{"compound": "Tl2UGeTe4", "space_group": "P2/m", "method": "r2SCAN+rVV10 shifted to the HSE06 gap", "refractive index at long wavelengths": 3.52, "electronic permittivity": 12.4, "refractive index at 589 nm": 3.99, "birefringence at long wavelengths": 0.116, "birefringence at 589 nm": 1.089, "onset of direct absorption at 1 per μm [eV]": 1.56}
{"compound": "monoclinic Cs3Ce2TbS6", "space_group": "C2/m", "method": "r2SCAN+rVV10 shifted to the HSE06 gap", "refractive index at long wavelengths": 2.02, "electronic permittivity": 4.06, "refractive index at 589 nm": 2.07, "birefringence at long wavelengths": 0.062, "birefringence at 589 nm": 0.072, "Abbe number": 24}
{"compound": "monoclinic Co2VO3(PO4)", "space_group": "Cm", "method": "r2SCAN+U shifted to the HSE06 gap", "refractive index at long wavelengths": 2.05, "electronic permittivity": 4.20, "refractive index at 589 nm": 2.14, "birefringence at long wavelengths": 0.115, "birefringence at 589 nm": 0.140, "Abbe number": 13}
{"compound": "rhombohedral CuNbO3", "space_group": "R-3c", "method": "r2SCAN shifted to the HSE06 gap", "refractive index at long wavelengths": 2.99, "electronic permittivity": 8.94, "refractive index at 589 nm": 3.59, "birefringence at long wavelengths": 0.039, "birefringence at 589 nm": 0.880, "onset of direct absorption at 1 per μm [eV]": 1.57}
{"compound": "RaMg2Sb2", "space_group": "P-3m1", "method": "r2SCAN+rVV10 shifted to the HSE06 gap", "refractive index at long wavelengths": 2.99, "electronic permittivity": 8.95, "refractive index at 589 nm": 4.08, "birefringence at long wavelengths": 0.062, "birefringence at 589 nm": 0.350, "onset of direct absorption at 1 per μm [eV]": 2.02}
{"compound": "trigonal ZnPdCl6", "space_group": "P-31c", "method": "r2SCAN+rVV10 shifted to the HSE06 gap", "refractive index at long wavelengths": 2.30, "electronic permittivity": 5.29, "refractive index at 589 nm": 2.56, "birefringence at long wavelengths": 0.047, "birefringence at 589 nm": 0.063, "onset of direct absorption at 1 per μm [eV]": 2.74}
{"compound": "rhombohedral Rb2BeGeCl6", "space_group": "R3m", "method": "r2SCAN+rVV10 shifted to the HSE06 gap", "refractive index at long wavelengths": 1.73, "electronic permittivity": 2.98, "refractive index at 589 nm": 1.76, "birefringence at long wavelengths": 0.043, "birefringence at 589 nm": 0.047, "Abbe number": 29}
{"compound": "monoclinic K2Sr3Br8", "space_group": "C2/m", "method": "r2SCAN+rVV10 shifted to the HSE06 gap", "refractive index at long wavelengths": 1.64, "electronic permittivity": 2.68, "refractive index at 589 nm": 1.66, "birefringence at long wavelengths": 0.008, "birefringence at 589 nm": 0.008, "Abbe number": 37}
{"compound": "rhombohedral stannum indium sulfide", "space_group": "R3m", "method": "r2SCAN shifted to the HSE06 gap", "refractive index at long wavelengths": 2.54, "electronic permittivity": 6.46, "refractive index at 589 nm": 2.75, "birefringence at long wavelengths": 0.022, "birefringence at 589 nm": 0.022, "onset of direct absorption at 1 per μm [eV]": 2.16}
{"compound": "monoclinic FeSi2O6", "space_group": "C2/c", "method": "r2SCAN+U+rVV10 shifted to the HSE06 gap", "refractive index at long wavelengths": 1.91, "electronic permittivity": 3.64, "refractive index at 589 nm": 2.01, "birefringence at long wavelengths": 0.156, "birefringence at 589 nm": 0.205, "Abbe number": 9.3}
{"compound": "monoclinic BaHfCl6", "space_group": "C2/c", "method": "r2SCAN+rVV10 shifted to the HSE06 gap", "refractive index at long wavelengths": 1.82, "electronic permittivity": 3.31, "refractive index at 589 nm": 1.85, "birefringence at long wavelengths": 0.028, "birefringence at 589 nm": 0.032, "Abbe number": 33}
{"compound": "rhombohedral Cd3PuO6", "space_group": "R-3", "method": "r2SCAN shifted to the HSE06 gap", "refractive index at long wavelengths": 2.17, "electronic permittivity": 4.71, "refractive index at 589 nm": 2.30, "birefringence at long wavelengths": 0.021, "birefringence at 589 nm": 0.026, "onset of direct absorption at 1 per μm [eV]": 2.58}
{"compound": "chalcopyrite magnesium silicon phosphide", "method": "r2SCAN shifted to the HSE06 gap", "refractive index at long wavelengths": 2.77, "electronic permittivity": 7.66, "refractive index at 589 nm": 3.01, "birefringence at long wavelengths": 0.024, "birefringence at 589 nm": 0.049, "onset of direct absorption at 1 per μm [eV]": 2.84, "experimental value": "electronic permittivity = 7.423 (single crystal, in the basal plane, ellipsometry)"}
{"compound": "tetragonal Tl2CeSe2Cl2", "space_group": "I4/mmm", "method": "r2SCAN+rVV10 shifted to the HSE06 gap", "refractive index at long wavelengths": 2.52, "electronic permittivity": 6.35, "refractive index at 589 nm": 2.64, "birefringence at long wavelengths": 0.361, "birefringence at 589 nm": 0.098, "onset of direct absorption at 1 per μm [eV]": 1.29}
{"compound": "triclinic NpBr4Cl2", "space_group": "P-1", "method": "r2SCAN+rVV10 shifted to the HSE06 gap", "refractive index at long wavelengths": 2.35, "electronic permittivity": 5.52, "refractive index at 589 nm": 3.13, "birefringence at long wavelengths": 0.243, "birefringence at 589 nm": 0.554, "onset of direct absorption at 1 per μm [eV]": 1.81}
{"compound": "Cs2IrBrCl5", "space_group": "I4mm", "method": "r2SCAN+rVV10 shifted to the HSE06 gap", "refractive index at long wavelengths": 2.10, "electronic permittivity": 4.39, "refractive index at 589 nm": 1.97, "birefringence at long wavelengths": 0.207, "birefringence at 589 nm": 0.337, "onset of direct absorption at 1 per μm [eV]": 1.38}
{"compound": "Rb3LaBi2S6", "space_group": "C2/m", "method": "r2SCAN+rVV10 shifted to the HSE06 gap", "refractive index at long wavelengths": 2.50, "electronic permittivity": 6.25, "refractive index at 589 nm": 2.71, "birefringence at long wavelengths": 0.195, "birefringence at 589 nm": 0.267, "Abbe number": 9.2}
{"compound": "yavapaiite-type BaGe(PO4)2", "method": "r2SCAN shifted to the HSE06 gap", "refractive index at long wavelengths": 1.66, "electronic permittivity": 2.75, "refractive index at 589 nm": 1.67, "birefringence at long wavelengths": 0.035, "birefringence at 589 nm": 0.036, "Abbe number": 75}
{"compound": "beta-RbNdMo2O8", "method": "r2SCAN shifted to the HSE06 gap", "refractive index at long wavelengths": 1.91, "electronic permittivity": 3.65, "refractive index at 589 nm": 1.95, "birefringence at long wavelengths": 0.018, "birefringence at 589 nm": 0.017, "Abbe number": 30}
{"compound": "CaLaO(BO3)", "space_group": "Pnma", "method": "r2SCAN shifted to the HSE06 gap", "refractive index at long wavelengths": 1.76, "electronic permittivity": 3.10, "refractive index at 589 nm": 1.78, "birefringence at long wavelengths": 0.020, "birefringence at 589 nm": 0.021, "Abbe number": 51}
{"compound": "orthorhombic Na3GaP2", "space_group": "Ibam", "method": "r2SCAN shifted to the HSE06 gap", "refractive index at long wavelengths": 2.63, "electronic permittivity": 6.91, "refractive index at 589 nm": 3.23, "birefringence at long wavelengths": 0.171, "birefringence at 589 nm": 0.189, "onset of direct absorption at 1 per μm [eV]": 2.07}
{"compound": "triclinic Li3NiMn3O8", "space_group": "P-1", "method": "r2SCAN+U shifted to the HSE06 gap", "refractive index at long wavelengths": 2.20, "electronic permittivity": 4.85, "refractive index at 589 nm": 2.31, "birefringence at long wavelengths": 0.256, "birefringence at 589 nm": 0.292, "onset of direct absorption at 1 per μm [eV]": 2.81}
{"compound": "orthorhombic Ag2PbSiS4", "space_group": "I222", "method": "r2SCAN shifted to the HSE06 gap", "refractive index at long wavelengths": 2.71, "electronic permittivity": 7.36, "refractive index at 589 nm": 2.99, "birefringence at long wavelengths": 0.042, "birefringence at 589 nm": 0.204, "onset of direct absorption at 1 per μm [eV]": 1.80}
{"compound": "Na2GeSiS4", "space_group": "Pmn21", "method": "r2SCAN shifted to the HSE06 gap", "refractive index at long wavelengths": 2.27, "electronic permittivity": 5.13, "refractive index at 589 nm": 2.45, "birefringence at long wavelengths": 0.357, "birefringence at 589 nm": 0.587, "Abbe number": 7.4}
{"compound": "triclinic Ce4MgTi3O12", "space_group": "P-1", "method": "r2SCAN+U shifted to the HSE06 gap", "refractive index at long wavelengths": 2.36, "electronic permittivity": 5.58, "refractive index at 589 nm": 2.50, "birefringence at long wavelengths": 0.116, "birefringence at 589 nm": 1.237, "onset of direct absorption at 1 per μm [eV]": 1.59}
{"compound": "Rb2PbSnO4", "space_group": "Pmn21", "method": "r2SCAN shifted to the HSE06 gap", "refractive index at long wavelengths": 1.87, "electronic permittivity": 3.50, "refractive index at 589 nm": 1.94, "birefringence at long wavelengths": 0.098, "birefringence at 589 nm": 0.138, "Abbe number": 15}
{"compound": "rhombohedral Rb4KCuSb2", "space_group": "R-3m", "method": "r2SCAN+rVV10 shifted to the HSE06 gap", "refractive index at long wavelengths": 2.51, "electronic permittivity": 6.30, "refractive index at 589 nm": 3.40, "birefringence at long wavelengths": 0.370, "birefringence at 589 nm": 1.071, "onset of direct absorption at 1 per μm [eV]": 2.04}
{"compound": "cubic Pd2Sc2O7", "space_group": "Fd-3m", "method": "r2SCAN shifted to the HSE06 gap", "refractive index at long wavelengths": 2.70, "electronic permittivity": 7.30, "refractive index at 589 nm": 2.93, "Abbe number": 9.1, "onset of direct absorption at 1 per μm [eV]": 3.08, "computed onset above band gap [eV]": 0.01}
{"compound": "orthorhombic C4H12AlF5N10", "space_group": "Fdd2", "method": "r2SCAN+rVV10 shifted to the HSE06 gap", "refractive index at long wavelengths": 1.61, "electronic permittivity": 2.59, "refractive index at 589 nm": 1.63, "birefringence at long wavelengths": 0.178, "birefringence at 589 nm": 0.191, "Abbe number": 43}
{"compound": "tetragonal Rb2YbBr4", "space_group": "I4/mmm", "method": "r2SCAN+rVV10 shifted to the HSE06 gap", "refractive index at long wavelengths": 1.66, "electronic permittivity": 2.74, "refractive index at 589 nm": 1.69, "birefringence at long wavelengths": 0.022, "birefringence at 589 nm": 0.033, "onset of direct absorption at 1 per μm [eV]": 3.26}
{"compound": "monoclinic AuAsSe", "space_group": "P2_1/c", "method": "r2SCAN+rVV10 shifted to the HSE06 gap", "refractive index at long wavelengths": 4.02, "electronic permittivity": 16.2, "refractive index at 589 nm": 4.52, "birefringence at long wavelengths": 1.209, "birefringence at 589 nm": 2.010, "onset of direct absorption at 1 per μm [eV]": 1.06}
{"compound": "rhombohedral SrB2TeO6", "space_group": "R-3", "method": "r2SCAN shifted to the HSE06 gap", "refractive index at long wavelengths": 1.98, "electronic permittivity": 3.92, "refractive index at 589 nm": 2.05, "birefringence at long wavelengths": 0.124, "birefringence at 589 nm": 0.153, "Abbe number": 19}